Formula & Space group & System & Functional & Remark & Result & measured \\
\hline
mercury lead selenide HgPbSe₂ & No. 99 & under 2 GPa & DFT (LDA) & doubtful & density of states within about 0.2 eV of the Fermi level 0.347 states/eV per atom; mean Fermi velocity 6.533 10⁵ m/s & - \\
silver copper oxide AgCuO & No. 67 & - & PET-OMAD-S (machine-learned potential) & - & lowest optical phonon at the zone centre (negative if imaginary) 20.65 cm⁻¹ & - \\
δ-gallium monoselenide & No. 186 & (0001)-plane biaxial strain: -1.2% & CHGNet 0.3.0+D3(BJ) (machine-learned potential) & - & volume 24 Å³ per atom & unstrained GaSe (P63mc): volume = 24.41 Å³/atom (diffraction) \\
Mg₂Cd₂SeTe₃ & No. 42 & - & PET-OMAD-S (machine-learned potential) & - & formation energy -0.7 eV per atom & - \\
Lu-Au-In compound LuAu₂In & No. 225 & (001)-plane biaxial strain: +3% & DFT-PBE & - & density of states within about 0.2 eV of the Fermi level 0.403 states/eV per atom; mean Fermi velocity 8.583 10⁵ m/s; energy relative to the unstrained cell 6.368 meV/atom; mean in-plane stress, positive in tension 1.921 GPa & - \\
GeZrO4 & Cmmm & +2% uniaxial strain along [010] & rigid-ion Morse (force field) & - & energy relative to the unstrained cell 7.426 meV/atom; uniaxial stress, positive in tension 10.48 GPa & - \\
lead silicide Pb₃Si₅ & No. 160 & - & DFT-PBE & - & density of states within about 0.2 eV of the Fermi level 0.102 states/eV per atom & - \\
indium aluminum antimonide InAl₅Sb₆ & No. 156 & - & DFT-PBEsol & without LO-TO splitting & highest zone-center phonon 323 cm⁻¹ & - \\
WMo₃SSe₇ & - & sheet, +1% in-plane biaxial strain & LAK & - & energy relative to the unstrained cell 2.630 meV/atom; mean in-plane stress, positive in tension 1.392 N/m & - \\
gallium aluminum antimonide GaAlSb₂ & No. 160 & uniaxial strain ∥ [0001]: -2.25% & DFT (LDA) & - & volume 28 Å³ per atom & - \\
SnGeSi₂O₈ & No. 44 & (010)-plane biaxial strain: +2% & SevenNet-0 (machine-learned potential) & - & volume 10 Å³ per atom & - \\
alpha-quartz SiO2 & P3221 & +1% biaxial strain in the (0001) plane, other dimensions held & PET-OMAD-S+D3(BJ) (machine-learned potential) & - & energy relative to the unstrained cell 0.639 meV/atom; mean in-plane stress, positive in tension 0.814 GPa & - \\
PbZnO2 & P4mm & +1.2% uniaxial strain along [110] & rev-vdW-DF2 & - & lattice constant a 4.030 Å; lattice constant c 4.033 Å; density 7.721 g/cm³; mean distance to the nearest neighbour 2.126 Å; shortest distance from O to its first shell of neighbours 2.041 Å; longest distance from O to its first shell of neighbours 2.041 Å & - \\
magnesium lead fluoride Mg₃PbF₈ & No. 221 & - & PBEsol+D3 & - & theoretical band gap 4.1 eV & - \\
GaS & - & sheet & PBE+D3(BJ) & - & theoretical smallest direct gap 2.603 eV & - \\
Co₂Pd₂SiGe & No. 6 & - & vdW-DF-cx & - & magnetic moment 0.2 μB per atom & - \\